Computed values

formula & symmetry & case & method & result & experimental value \\
\hline
NiAs-type MnSe & - & - & PET-OMat-S (machine-learned potential) & cell volume per atom 19.1 Å³ per atom & MnSe (P63mc): volume = 24.70 Å³/atom (diffraction) \\
ZrMoN2 & R-3m & +3% uniaxial strain along [1-100] & DFT (PBE) & cell volume per atom 11.2 Å³ per atom & - \\
CsZnVF6 & Imma & - & PBE+U & E_f -3.05 eV/atom & - \\
V9Co4NiSi8 & Immm & - & DFT (PBE) & net magnetic moment μ 0.00 μB per atom & - \\